First-principles data

Crystal  Space group  System  experiment  Method  Remark  Result
tetragonal Ta$_{2}$WC$_{3}$ (tantalum tungsten carbide)  I4/mmm, tetragonal  (001) surface, film 19.8 angstroms in thickness  -  LDA  -  electron work function 4.26 eV
tetragonal intermetallic Hf$_{4}$NbZn$_{5}$  P4/mmm, tetragonal  neutral Hf vacancy defect (next to 5 Hf, 1 Nb and 8 Zn), supercell size: 40 atoms  -  r2SCAN  -  average outward relaxation of the first-neighbor shell around the defect -0.118 Å; maximum host-atom displacement 0.243 Å
In6AsSb5  P4mm  -  -  HSE06  doubtful  mean density of states in a window of roughly ±0.4 eV centred on E$_{F}$ 0.240 states/eV per atom
rhombohedral Mg$_{2}$YCu$_{2}$Ge$_{2}$ (magnesium yttrium copper germanide)  R$\bar{3}$m, rhombohedral  As-for-Ge substitution, 1/14 substitution  -  TM  doubtful: it includes the strain energy of another functional's geometry  substitution energy 0.01 eV
tetragonal intermetallic TiIrGa$_{5}$  P4/mmm, tetragonal  -  -  PBEsol  -  formation energy -0.40 eV/atom
monoclinic In$_{2}$Te$_{5}$ (indium telluride)  C2/m, monoclinic  -  In2Te5 (C2/c): volume 35.19 Å³/atom (diffraction)  r2SCAN+D3(BJ)-ATM  -  atomic volume 35.1 Å³/atom
Zr4RhGe  I422  Sb substituting for Ge, 1 in 4  -  AM05  doubtful: it includes the strain energy of another functional's geometry  substitution energy 0.50 eV
trigonal Zr$_{2}$NbCN$_{2}$  P$\bar{3}$m1, trigonal  Si-for-C substitution, 25% Si doping  -  r2SCAN  -  mean density of states in a window of roughly ±0.4 eV centred on E$_{F}$ 0.327 states/eV per atom
tetragonal Ba$_{2}$HfS$_{2}$Se$_{2}$  I4/mmm, tetragonal  (001) surface, film 16.2 angstroms in thickness  -  LDA  -  electron affinity 4.29 eV
trigonal Na$_{3}$MoCl$_{6}$ (sodium molybdenum chloride)  P$\bar{3}$1c, trigonal  neutral Na vacancy defect (site 2 of 2), supercell size: 40 atoms, reference: pure elements  -  PBEsol  -  formation energy 2.74 eV
monoclinic intermetallic CaPd$_{6}$In$_{6}$  C2/m, monoclinic  neutral In vacancy defect (14-fold site), supercell size: 26 atoms, reference: pure elements  -  PBEsol  -  formation energy 1.89 eV
Hf$_{2}$S$_{2}$TeSe  -  nanosheet  -  r2SCAN  -  valence band maximum below the vacuum level 5.66 eV
trigonal BaPb$_{2}$S$_{3}$ (barium lead sulfide)  P$\bar{3}$m1, trigonal  neutral Pb-on-S antisite (next to 6 Pb), supercell size: 24 atoms  -  PBEsol  doubtful: the moment doesn't fit the electron count, so bands are partly filled on this k-mesh  total spin moment m$_{s}$ of the cell 1.667 Bohr magnetons; maximum spin magnetic moment on a single atom 0.201 Bohr magnetons
monoclinic CsZnBr$_{3}$ (cesium zinc bromide)  C2/m, monoclinic  -  -  LDA  doubtful: it relaxed to a cell whose proportions differ from the given one's by over 8%  K$_{0}$ 18 GPa
tetragonal intermetallic CoPd$_{2}$Al$_{3}$  P4/mmm, tetragonal  Ru-for-Co substitution, 1/4 substitution  -  r2SCAN  doubtful  total spin moment m$_{s}$ of the cell 1.215 Bohr magnetons
orthorhombic MgY$_{3}$Pd$_{2}$CuAl$_{2}$  Amm2, orthorhombic  neutral Cu-on-Pd antisite, supercell size: 36 atoms  -  rMS-RPBEl  -  mean density of states in a window of roughly ±0.4 eV centred on E$_{F}$ 0.624 states/eV per atom
cubic intermetallic CaAuAgIn  F$\bar{4}$3m, cubic  (110) surface, film 7.3 angstroms in thickness  -  PBEsol  -  surface energy per unit area 0.75 J/m2
monoclinic ScCuSSe  C2/m, monoclinic  (001) surface, film 11.7 angstroms in thickness  -  r2SCAN  -  electron affinity 3.70 eV
monoclinic BaAgI$_{3}$ (barium silver iodide)  C2/m, monoclinic  neutral I vacancy defect (next to 2 Ag), supercell size: 30 atoms  -  r2SCAN0  doubtful  total spin moment m$_{s}$ of the cell 1 Bohr magnetons
orthorhombic CuGeNO  Pmc2$_{1}$, orthorhombic  (010) surface, film 13.5 angstroms in thickness  -  r2SCAN  -  surface energy per unit area 1.51 J/m2
rhombohedral SnSSe  R3m, rhombohedral  -  SnSSe (alloy, P-3m1): band gap 1.59 eV (nanostructure, diffuse reflectance)  GW (G₀W₀@r2SCAN)  -  calculated largest gap near E$_{F}$ 1.432 eV; calculated E$_{gap}$ (HOMO-LUMO) 1.432 eV
monoclinic LaCuO$_{3}$ (lanthanum copper oxide)  P2$_{1}$/c, monoclinic  -  -  HSE06  -  calculated lowest direct bandgap 2.779 eV
tetragonal intermetallic PtCu$_{4}$  I4/m, tetragonal  (001) surface, film 3.7 angstroms in thickness  -  PBEsol  -  electron work function 5.06 eV
trigonal SnBiSe (tin bismuth selenide)  P3m1, trigonal  -  -  rVV10  -  K$_{0}$ 34 GPa